First-principles data

## Heusler MnNi2Ge (Fm-3m)
GGA-PBE results
V/N: 12.2 Å3/atom

## matlockite (PbFCl)
SevenNet-0 (machine-learned potential) results
V/N: 21.1 Å3/atom
measured: volume 20.32 Å³/atom (diffraction)

## ScGaN2 (P4/mmm)
MACE-MPA-0+D3(BJ) (machine-learned potential) results
V/N: 10.5 Å3/atom

## TlSe (P63/mmc)
GGA-PBE results
V/N: 34.1 Å3/atom
measured: TlSe (I4/mcm): volume 28.02 Å³/atom (diffraction)